Simulation summary

compound & symmetry & case & theory & remark & highest Γ-point phonon frequency [cm⁻¹] & measured \\
\hline
ScIn$_2$AlN$_4$ & Cmmm & P = 1.5 GPa & PBEsol & without LO-TO splitting & 652 & - \\
sulfur & Cmme & P = 2 GPa & HSE06+D3 & without LO-TO splitting & 781 & S (Fddd) at ambient pressure: highest zone-centre phonon = 477 cm⁻¹ (the highest of the modes with A_g symmetry, below 20 K, by vibrational spectroscopy) \\